Calculated properties

At the GGA-PBEsol level, Fe3Se4 (space group Fd-3m) (remark: not the ground state; doubtful: two programs disagree under PBEsol) shows a largest spin moment on one atom of 1.422 μB. When Fe3Se4 (C2/m) is measured, the ordered moment is 2.89 μB (for Fe, on one of the two iron sites, at 4.2 K, by neutron diffraction).
According to EAM (force field), PdPt4Ni3 (space group #139) (+1% biaxial strain in the (110) plane) has an energy relative to the unstrained cell of 2.366 meV/atom and a mean in-plane stress, positive in tension of 2.859 GPa.
At the MGGAC level, Cr7Ir (space group P4/mmm) (on the lattice of Co7Ir) shows a density of states within about 0.2 eV of the Fermi level of 1.124 states/eV per atom.
At the LDA (VWN) level, AlB2-type PuB2 (+3% uniaxial strain along [0001]) (remark: not the ground state) shows a density of states within about 0.2 eV of the Fermi level of 1.894 states/eV per atom, a mean Fermi velocity of 1.308 10⁵ m/s, a spin polarisation near the Fermi level of 73.73 % and a largest spin moment on one atom of 3.738 μB.
According to GGA-PBEsol, PbMn2SeTe2 (space group #156) (remark: not the ground state) has a density of states within about 0.2 eV of the Fermi level of 0.456 states/eV per atom, a spin polarisation near the Fermi level of -52.41 % and a largest spin moment on one atom of 4.274 μB.
At the r2SCAN+rVV10 level, ordered Sn0.625Ge0.375O (space group #99) (+0.75% biaxial strain in the (001) plane) shows a lattice constant a of 3.741 Å, a lattice constant c of 18.29 Å, a density of 6.094 g/cm³, a mean distance to the nearest neighbour of 2.151 Å, a shortest distance from Sn to its first shell of neighbours of 2.204 Å and a longest distance from Sn to its first shell of neighbours of 2.210 Å.
According to r2SCAN+D3(BJ), C4H10N2S4 (space group P21/c) (at 8 GPa) (remark: doubtful: the k-mesh, or the interpolation on it, may be too coarse) has a volume of 9 Å³ per atom.
At the LDA level, CuO2 (space group #166) shows a density of states within about 0.2 eV of the Fermi level of 0.769 states/eV per atom, a mean Fermi velocity of 2.660 10⁵ m/s and an energy relative to the Cmcm structure of 41.00 meV/atom.
According to HSE, NbPt3 (space group #221) has an elastic constant C44 of 63.11 GPa, a Poisson's ratio (Hill average) of 0.390, a longitudinal speed of sound in a polycrystal of 4.477 km/s, a transverse speed of sound in a polycrystal of 1.900 km/s and an elastic Debye temperature of 256.4 K.
At the GGA-PBEsol level, LaTlS2 (space group R-3m) (P2/m order with 50% unlike pairs) shows a volume of 28 Å³ per atom.
At the GGA-PBEsol level, NiMo (space group #221) shows a density of states within about 0.2 eV of the Fermi level of 1.563 states/eV per atom and a mean Fermi velocity of 3.342 10⁵ m/s.
At the r2SCAN+rVV10 level, Sr3Mg2Cu2As4 (space group #164) shows an energy of formation of -1.0 eV per atom.
According to PET-OMAD-S (machine-learned potential), SrCa2In2As4 (space group #1) (Cm order) has a volume of 28 Å³ per atom.
At the HSE06+D3 level, COSe (space group R3m) (on the lattice of COS) shows a mean distance to the nearest neighbour of 1.339 Å and a mean distance from the Se site to its first shell of neighbours of 1.700 Å.
At the GGA-PBEsol level, Cd2Sn2AsSb3 (space group #5) (-0.75% biaxial strain in the (100) plane) shows a volume of 32 Å³ per atom.
At the rev-vdW-DF2 level, LuAlCl6 (space group C2) shows an energy of formation of -2.0 eV per atom.
At the PET-OMat-S (machine-learned potential) level, Hf2TiW3C2 (space group #156) (+1.5% biaxial strain in the (0001) plane) shows a volume of 15 Å³ per atom.
According to SevenNet-0+D3(BJ) (machine-learned potential), SnP2O6F2 (space group #147) has an elastic constant C44 of 11.04 GPa and a Poisson's ratio (Hill average) of 0.152.
According to OFR2, Al5GaN5As (space group #1) has a calculated smallest direct gap of 1.110 eV.
At the revTPSS level, SrCoZnGa2 (space group #123) shows a density of states within about 0.2 eV of the Fermi level of 0.699 states/eV per atom.
At the HSE level, a 2D sheet of Bi2O2ClBr shows a calculated smallest direct gap of 4.107 eV.
At the r²SCAN level, YTiF6 (space group Fm-3m) (+1% biaxial strain in the (110) plane, other dimensions held) (remark: doubtful: the run may have ended in a false, metastable or unconverged electronic or spin state) shows a mean distance to the nearest neighbour of 2.006 Å, a shortest distance from F to its first shell of neighbours of 1.972 Å and a longest distance from F to its first shell of neighbours of 2.191 Å.
According to r²SCAN, La2P (space group #139) has a density of states within about 0.2 eV of the Fermi level of 1.185 states/eV per atom.
At the HSE06+D3 level, C10H10O4S2 (space group #2) (at 6 GPa) shows a calculated smallest direct gap of 3.880 eV and a hole mass (harmonic mean over directions) of 1.069 m_e.
At the PET-OMat-S (machine-learned potential) level, Ga2Al2NSb3 (space group #8) shows an energy of formation of -0.1 eV per atom.
According to HSE, TiCo6Si5 (space group #65) has a calculated band gap of 0.0 eV.
At the r2SCAN+rVV10 level, Be2Zn5S7 (space group #160) (+3% biaxial strain in the (0001) plane) shows a calculated smallest direct gap of 3.055 eV.
According to HSE, ZrNb2C2 (space group #71) has a density of states within about 0.2 eV of the Fermi level of 0.241 states/eV per atom.
According to r²SCAN, Sc5Sb4S (space group #71) (-2.4% uniaxial strain along [010]) has a density of states within about 0.2 eV of the Fermi level of 0.256 states/eV per atom, an energy relative to the unstrained cell of 7.816 meV/atom and a uniaxial stress, positive in tension of -4.434 GPa.
According to GGA-PBEsol, Cs2MnF6 (space group #164) has a largest spin moment on one atom of 2.696 μB, a magnetocrystalline anisotropy (positive for an easy axis) of 0.008 meV/atom, a magnetocrystalline anisotropy per volume (positive for an easy axis) of 0.074 MJ/m³ and an orbital moment of the most magnetic element of -0.025 μB.
According to BEEF-vdW, LaY5As6 (space group #12) (remark: doubtful: it includes the strain energy of another functional's geometry) has an energy of formation of -1.5 eV per atom.
According to PBEsol+D3(BJ), ordered Mg0.25Cd0.75O (space group #65) (Cmmm order) has a calculated band gap of 0.0 eV.